{"compound": "EuCu4P3", "space_group": "P4/mmm", "method": "optPBE-vdW", "magnetic moment per atom [μ_B/atom]": 0.8}
{"compound": "KLuTe2", "space_group": "R-3m, #166", "system": "on the lattice of KGdTe2", "method": "MACE-MPA-0 (machine-learned potential)", "bulk modulus [GPa]": 20}
{"compound": "HfZrO4", "space_group": "P-4m2, #115", "system": "+2.4% biaxial strain in the (001) plane", "method": "DFT (PBEsol)", "remark": "doubtful", "lowest zone-center optical phonon frequency (negative if imaginary) [cm^-1]": -35.39}
{"compound": "Hf4FeZn", "space_group": "P4/mmm, #123", "method": "MACE-MPA-0 (machine-learned potential)", "V/N [Å³ per atom]": 19}
{"compound": "C4H5IN2O", "space_group": "P-1", "system": "-3% biaxial strain in the (010) plane", "method": "HSE06+D3", "computed energy band gap [eV]": 4.6}
{"compound": "Mn4FePtNi4", "space_group": "P4mm, #99", "system": "+0.8% biaxial strain in the (001) plane", "method": "HISS", "DOS within ~0.2 eV of E_F [states/eV per atom]": 0.190, "degree of spin polarisation around E_F [%]": 20.40, "maximum local spin moment [μB]": 4.188, "energy relative to the unstrained structure [meV/atom]": 0.741, "mean in-plane normal stress in the tension-positive convention [GPa]": 0.935}
{"compound": "YTi2Co2", "space_group": "I4/mmm, #139", "method": "TM", "DOS within ~0.2 eV of E_F [states/eV per atom]": 0.836}
{"compound": "ilmenite-type ZnSiO3", "space_group": "R-3", "system": "+3.6% uniaxial strain along [0001]", "method": "HSE06 hybrid DFT", "CBM effective mass [mₑ]": 0.36}
{"compound": "V5Ni", "space_group": "P6_3/mmc, #194", "method": "MACE-MPA-0 (machine-learned potential)", "remark": "without LO-TO splitting", "highest optical phonon frequency at Γ [cm^-1]": 261}
{"compound": "alpha-HgS", "system": "+1.5% biaxial strain in the (11-20) plane", "method": "DFT-LDA", "V/N [Å³ per atom]": 22, "measured": "unstrained HgS (P3221): volume 23.55 Å³/atom (diffraction)"}
{"compound": "ZrO2", "space_group": "Pnma", "method": "DFT (PBEsol)", "mass density [g/cm³]": 3.253, "mean distance to the closest neighbouring atom [Å]": 1.992, "lattice parameter a [Å]": 6.491, "b-axis length [Å]": 4.006, "c [Å]": 9.677, "mean bond length between the Zr site and its 5 nearest neighbours [Å]": 2.036, "measured": "ZrO2 (phase not stated): density 6.1 g/cm³ (ceramic, hot isostatically pressed)"}
{"compound": "WSn2Se6", "space_group": "P-6m2", "system": "on the lattice of WMo2Se6", "method": "TM", "computed energy band gap [eV]": 0.0}
{"compound": "CaRhF6", "space_group": "R-3", "method": "DFT-LDA", "magnetic moment per atom [μ_B/atom]": 0.1}
{"compound": "GeSi4C", "space_group": "Imm2, #44", "system": "+0.8% uniaxial strain along [010]", "method": "GFN1-xTB (tight binding)", "remark": "doubtful: the gap is so narrow that the bands may be crossed or inverted", "computed direct band gap [eV]": 0.271}
{"compound": "Be8Ta3Ti", "space_group": "Fmmm, #69", "method": "HSE06 hybrid DFT", "lowest zone-center optical phonon frequency (negative if imaginary) [cm^-1]": -47.47}
{"compound": "In3GaV4O16", "space_group": "C2, #5", "method": "MS2", "computed direct band gap [eV]": 2.073}
{"compound": "KAgF3", "space_group": "Pm-3m", "method": "DFT (PBEsol)", "computed energy band gap [eV]": 0.0}
{"compound": "CrMo2O8", "space_group": "P-3m1, #164", "method": "r2SCAN+rVV10", "R(589 nm) [%]": 12.93, "refractive index at 589 nm": 2.109, "extinction coefficient k at 589 nm": 0.150, "refractive index at 193 nm": 1.523, "extinction coefficient k at 193 nm": 0.900}
{"compound": "Nb5VCoAu", "space_group": "Pmm2, #25", "method": "HSE06 hybrid DFT", "remark": "doubtful: it includes the strain energy of another functional's geometry", "E_f [eV/atom]": 0.1}
{"compound": "Ag2CuRu2", "space_group": "I4/mmm", "method": "SevenNet-0 (machine-learned potential)", "E_f [eV/atom]": 0.3}
{"compound": "In3B2SbAs4", "space_group": "Imm2, #44", "method": "PET-OMAD-S (machine-learned potential)", "V/N [Å³ per atom]": 23}
{"compound": "GaSeS", "space_group": "P1, #1", "method": "HISS", "computed energy band gap [eV]": 2.1}
{"compound": "Al4InGaP4As2", "space_group": "Cm, #8", "system": "+1.5% uniaxial strain along [001]", "method": "r2SCAN meta-GGA", "CBM effective mass [mₑ]": 0.34}
{"compound": "Ba2Cu2BiSb", "space_group": "P-4m2, #115", "method": "r2SCAN meta-GGA", "V/N [Å³ per atom]": 30}